B2 AlRu in Pm-3m by DFT-PBEsol -> V/N 13.2 Å^3/atom [expt.: volume 13.39 Å³/atom (diffraction)]